Calculated properties

crystal, symmetry, method, remark, result, experimental value
B2 RhGa, "Pm-3m, No. 221", LAK, -, formation enthalpy -0.70 eV atom⁻¹, "formation enthalpy = -146.4 kJ/mol (powder, high-temperature direct synthesis calorimetry)"
monoclinic AlVTe2O8, "P21/c, No. 14", HSE, -, calculated energy gap 4.30 eV, band gap = 2.9 eV (UV-vis diffuse reflectance)
tetragonal ErAu2, "I4/mmm, No. 139", r2SCAN0, -, a-axis lattice constant 3.671 Å; c-axis lattice parameter 8.923 Å, "a = 3.662, c = 8.92 Å (diffraction)"
ulexite (NaCaB5O6(OH)6·5H2O), -, PBE0, -, calculated energy gap 7.72 eV, -
triclinic cupric tungstate, "P-1, No. 2", r²SCAN, -, mean atomic volume 11.1 Å3/atom, volume = 11.02 Å³/atom (diffraction)
MgO, Fm-3m, GGA-PBE, -, bulk modulus K 149 GPa, bulk modulus = 163.1 GPa (experimental value quoted from Sinogeikin and Bass)
orthorhombic RbCu2VS4, "Ama2, No. 40", LAK, -, formation enthalpy -1.01 eV atom⁻¹, -
bismuthinite (Bi2S3), Pnma, r2SCAN+D3, without LO-TO splitting, highest Γ-point phonon frequency 306 1/cm, -
antifluorite potassium monoxide, -, GGA-PBEsol, -, calculated energy gap 1.87 eV, -
lawrencite (iron dichloride), -, vdW-DF2, -, formation enthalpy -1.00 eV atom⁻¹, "formation enthalpy = -341.8 kJ/mol (lawrencite, 298 K)"
tetragonal NdAlGe, "I41md, No. 109", DFT-LDA, -, mean atomic volume 21.1 Å3/atom, -
LuNiSi3, Cmmm, BEEF-vdW, -, a-axis lattice constant 3.901 Å; unit-cell parameter b 20.915 Å; c-axis lattice parameter 3.893 Å, -